DFT results

Within DFT-LDA, Sc<sub>2</sub>Se<sub>2</sub>Te (Immm, #71) is found to have an average volume per atom of 25 A^3/atom.
Within DSH, an indium dopant on a zinc site (In<sub>Zn</sub>) (site 5 of 7) in ordered Cd<sub>0.125</sub>Zn<sub>0.875</sub>Te (P3m1, #156) (1 out of 21) is found to have a calculated maximum bandgap in the neighbourhood of the Fermi energy of 1.247 eV, a calculated gap between the highest occupied and lowest unoccupied levels of 0.186 eV and a maximum local spin moment of 0.237 μ_B.
A neutral Mo-on-Ta antisite in TaW5Mo2 (I4/mmm) (32-atom cell, from the pure elements) was studied in r²SCAN, where its ΔE<sub>f</sub> equals 0.3 eV.
Within GGA-PBEsol, the Ba<sub>4</sub>Mg<sub>3</sub>Ag (110) surface (P4/mmm, #123) (11.9 Å slab) is found to have a vacuum work function of 2.5 eV.
The neutral zinc vacancy (V<sub>Zn</sub>) in Cd<sub>3</sub>ZnSTe<sub>3</sub> (Amm2, #38) (32-site supercell) was studied in r²SCAN+rVV10, where its calculated maximum bandgap in the neighbourhood of the Fermi energy equals 1.049 eV and its calculated gap between the highest occupied and lowest unoccupied levels equals 0.000 eV.
Within HSE06+D3(BJ), a phosphorus dopant on a selenium site (P<sub>Se</sub>) (site 2 of 4) in Ta<sub>7</sub>Se<sub>12</sub> (C2/m, #12) (1 out of 24) is found to have a ΔE<sub>sub</sub> of 0.5 eV.
Experimentally, La2Cu2O5 (Pbam) has a volume of 12.53 Å³/atom (diffraction). Within r²SCAN+SOC, La2Cu2O5 (Pbam) is found to have an average volume per atom of 12 A^3/atom.
In substituting for Au (5-fold site) in YAu2Al4Si (P4/nmm) (1 in 8) was studied in r²SCAN-L, where its electronic density of states near the Fermi level (within about 0.4 eV) equals 0.230 states/eV per atom.
Within r²SCAN+D3(BJ), the neutral selenium vacancy (V<sub>Se</sub>) (next to 2 As) in AlAsSe<sub>3</sub> (C2/m, #12) (30-site supercell, all Δμ = 0 relative to the elemental phases) is found to have a ΔE<sub>f</sub> of 1.6 eV.
The (001) surface of Cs2S (Pnma) (15.4 Å film) was studied in HSE, where its calculated E<sub>g</sub> (direct) equals 2.389 eV.
Within SevenNet-l3i5 (machine-learned potential), the AuCu<sub>3</sub>Sn<sub>4</sub> (10-10) surface (P-3m1, #164) (3.6 Å slab) is found to have a surface energy σ of 0.4 J/m².
Sc substituting for Ta (4-fold site) in Ta2W2S7Te (P1) (1 in 4) was studied in r²SCAN (remark: doubtful: it includes the strain energy of another functional's geometry), where its ΔE<sub>sub</sub> equals -0.3 eV.
A neutral As vacancy (site 2 of 2) in Rb2As3 (Fmmm) (30-atom cell) was studied in r²SCAN, where its net spin magnetisation per cell equals 1 μ_B and its maximum local spin moment equals 0.156 μ_B.
Within HSE, a neutral vanadium antisite on the gallium site in VCuGa<sub>2</sub> (P4/mmm, #123) (32-site supercell, all Δμ = 0 relative to the elemental phases) (remark: doubtful: it includes the strain energy of another functional's geometry) is found to have a ΔE<sub>f</sub> of 0.6 eV.
the Pt<sub>3</sub>Ni<sub>2</sub>Au (110) surface (P4/mmm, #123) (5.8 Å slab) was studied in r²SCAN, where its electronic density of states near the Fermi level (within about 0.2 eV) equals 1.026 states/eV per atom, its spin polarization P close to the Fermi level equals -43.52 % and its maximum local spin moment equals 1.128 μ_B.
the lithium metaantimonate (11-20) surface (R-3c, #167) (10.4 Å slab) was studied in HISS, where its electron affinity χ equals 5.7 eV.
the ordered Cd<sub>0.6</sub>Hg<sub>0.4</sub>Te (100) surface (Imm2, #44) (9.2 Å slab) was studied in r²SCAN, where its surface energy σ equals 0.2 J/m².
CuAgMnSiS<sub>4</sub> (I-4, #82) was studied in GGA-PBEsol (remark: doubtful), where its electron band mass equals 3.10 m_0.
When UPdSn (P63/mmc) is measured, the band gap is 0 eV (CaIn2 type, a metal, no gap). UPdSn (P6<sub>3</sub>/mmc, #194) was studied in r²SCAN, where its calculated band gap equals 0.0 eV.
Within r²SCAN+SOC, the (100) surface of Zn5SeTe4 (I-4m2) (6.4 Å film) (remark: doubtful: it includes the strain energy of another functional's geometry) is found to have a surface energy σ of 0.4 J/m².
A sodium dopant on an indium site (Na<sub>In</sub>) in CsCl-type PdIn (1 out of 16) was studied in SevenNet-l3i5 (machine-learned potential), where its ΔE<sub>sub</sub> equals 0.0 eV.
Within HSE, a neutral Zr vacancy (13-fold site) in Zr6PdBi2 (P31m) (27-atom cell, from the pure elements) (remark: doubtful: it includes the strain energy of another functional's geometry) is found to have a ΔE<sub>f</sub> of 2.6 eV.
Within DFT-LDA, MgFe<sub>3</sub>C (Pm-3m, #221) is found to have an electronic density of states near the Fermi level (within about 0.4 eV) of 0.919 states/eV per atom, a spin polarization P close to the Fermi level of -51.31 % and a maximum local spin moment of 1.290 μ_B.
In7Al (Fm-3m) was studied in GGA-PBEsol (remark: doubtful), where its electronic density of states near the Fermi level (within about 0.4 eV) equals 0.571 states/eV per atom.
Within r²SCAN, the V<sub>3</sub>W<sub>2</sub>Al (110) surface (P4/mmm, #123) (8.8 Å slab) is found to have a vacuum work function of 4.9 eV.
In the lab, CdSe (wurtzite, P63mc) shows a band gap of 1.75 eV (298 K). Within B1WC, rocksalt cadmium(II) selenide (remark: doubtful) is found to have a calculated maximum bandgap in the neighbourhood of the Fermi energy of 0.341 eV and a calculated gap between the highest occupied and lowest unoccupied levels of 0.341 eV.
Cobalt at a substitutional site (Co<sub>Ir</sub>) in fcc iridium (with 6.25% cobalt) was studied in GGA-PBEsol, where its a-axis length equals 3.813 Å, its mean dopant-site bond length (CN = 12) equals 2.682 Å and its relative change in volume per atom equals -1.381 %.
Within HISS, an ultrathin sheet of HfZrVS<sub>6</sub> (P312, #149) (1L) (remark: doubtful: the cells may be in different spin or electronic states, so their differences needn't come from the stated change) is found to have a maximum local spin moment of 1.090 μ_B.
Within r²SCAN+rVV10, MgAs<sub>4</sub> (P2<sub>1</sub>/c, #14) is found to have a m<sub>h</sub>* (harmonic average over directions) of 0.305 m_0 and a median optical transition energy of 3.874 eV.
the rubidium silver bismuth chloride (100) surface (I4/m, #87) (7.3 Å slab) was studied in HISS, where its electron affinity χ equals 3.2 eV.
The (100) surface of Hg4ZnS5 (I-4m2) (4.1 Å film) was studied in DFT-LDA, where its electron affinity χ equals 4.1 eV.
Within HSE, a tin dopant on a tantalum site (Sn<sub>Ta</sub>) in fergusonite gadolinium orthotantalate (C2/c, #15) (1 out of 4) (remark: doubtful: it includes the strain energy of another functional's geometry) is found to have a ΔE<sub>sub</sub> of 8.0 eV.